Calculated properties

Crystal	Symmetry	System	Theory	Remark	Optical refractive index	Δn	measured
MgTa2O6	P42/mnm	on the r2SCAN+D4 structure	r2SCAN	of the electrons alone, at long wavelengths	2.16	0.0982	refractive index 2.18 (along c, direct focusing in a polarizing microscope)
Dy3Ga5O12	Ia-3d	-	PBE0	of the electrons alone, at long wavelengths	1.91	0.000	-
cubic BaF2	Fm-3m	-	HSE06+D3	of the electrons alone, at long wavelengths	1.49	0.000	refractive index 1.45
kyawthuite (BiSbO4)	C2/c	on the r2SCAN+rVV10 structure	r2SCAN	of the electrons alone, at long wavelengths	2.24	0.103	-
orthorhombic Sb₂S₃	-	geometry: r2SCAN-rVV10	PBEsol	on the structure from r²SCAN+rVV10, of the electrons alone, at long wavelengths	3.58	0.971	refractive index 4.49 (stibnite, single crystal, at 589 nm, smaller of two measured principal indices), size of the birefringence 0.37 (stibnite, single crystal, at 431 nm, difference of two measured principal indices)
ordered Ba₀.₉Sr₀.₁TiO₃	P4, #75	-	LDA	of the electrons alone, at long wavelengths	2.53	0.0921	-
cubic SrF₂	-	-	PBE0	of the electrons alone, at long wavelengths	1.45	0.000	refractive index 1.43 (single crystal, at 1064 nm)
geikielite (MgTiO₃)	-	-	r2SCANh	of the electrons alone, at long wavelengths	2.04	0.245	refractive index 2.19 (geikielite (hexagonal), mean index)
2H-MoSe₂	P6₃/mmc, #194	-	RPBE	it relaxed far from the starting structure; of the electrons alone, at long wavelengths	3.07	1.91	refractive index 4.93 (2H, at 590 nm, Kramers-Kronig reflectivity), size of the birefringence 1.44 (layered, uniaxial, at 1550 nm, optically negative, spectroscopic ellipsometry)
CdTe	-	geometry: r2SCAN-rVV10	r2SCAN	of the electrons alone, at long wavelengths	2.74	0.000	refractive index 2.67 (below the gap)
Li₂SO₄·H₂O	P2₁, #4	-	r2SCAN0	of the electrons alone, at long wavelengths	1.45	0.0276	refractive index 1.477 (powder, at 589 nm, middle principal value, grain immersion in white light), size of the birefringence 0.025 (single crystal, at 532 nm)
celestine (SrSO4)	Pnma	on the r2SCAN structure	r2SCAN with independent particles and r2SCAN's gap, at 589 nm	-	1.71	0.0224	refractive index 1.622 (celestine), size of the birefringence 0.009 (celestite, single crystal, at 589 nm)
rock-salt SrS	Fm3̄m, #225	geometry: r2SCAN-rVV10	PBEsol	on the structure from r²SCAN+rVV10, of the electrons alone, at long wavelengths	2.19	0.000	refractive index 2.107 (B1, at 589 nm)
Gd₂CuO₄	I4/mmm, #139	r2SCAN-optimized structure	r2SCAN with independent particles and HSE06's gap, at long wavelengths	-	2.26	0.426	-
ZnSnSb₂	I4̄2d, #122	geometry: r2SCAN-rVV10	r2SCAN+rVV10 with independent particles and r2SCAN+rVV10's gap	at long wavelengths	4.21	0.0568	-
CuN₃	I4₁/a, #88	r2SCAN-optimized structure	r2SCAN with independent particles and HSE06's gap, at 589 nm	-	2.56	1.24	-
alpha-Bi₂O₂(SeO₃)	-	-	PBEsol	of the electrons alone, at long wavelengths	2.29	0.136	-
monoclinic GaTe	C2/m	-	PBE0	of the electrons alone, at long wavelengths	2.64	0.620	-
BN	F-43m	-	BLYP	of the electrons alone, at long wavelengths	2.13	0.000	refractive index 2.1 (zincblende, 300 K); BN (hexagonal layered (hBN), P63/mmc): size of the birefringence 0.9 (single crystal, at 250 nm, optically negative, imaging spectroscopic ellipsometry)
beta-LiGaO₂	-	-	RPBE	of the electrons alone, at long wavelengths	1.81	0.0390	refractive index 1.7654 (at 589 nm, greatest principal value)
cubic spinel ZnGa₂O₄	-	-	PBE	of the electrons alone, at long wavelengths	2.07	0.000	refractive index 2.074 (spinel, single crystal, at 300 nm, ellipsometry)
alpha-BiB3O6	C2	on the r2SCAN structure	r2SCAN with independent particles and r2SCAN's gap, at 589 nm	-	1.90	0.138	refractive index 1.7806 (at 589 nm, least principal value)
beta-CdP2	P43212	-	r2SCAN	of the electrons alone, at long wavelengths	2.97	0.0858	refractive index 3.281 (single crystal, at 632.8 nm, along c, 293 K)
hübnerite (MnWO₄)	-	-	revPBE	of the electrons alone, at long wavelengths	2.59	0.320	refractive index 2.22 (huebnerite, at 589 nm), size of the birefringence 0.13 (hübnerite, single crystal, at 589 nm)